[r²SCAN] monoclinic Na₂ZnGeO₄ in Pc: volume = 13.2 Å³/atom; vs experiment: volume 13.26 Å³/atom (diffraction)
[r²SCAN+U] triclinic YFeW₂O₈ in P1̄: volume = 12.0 Å³/atom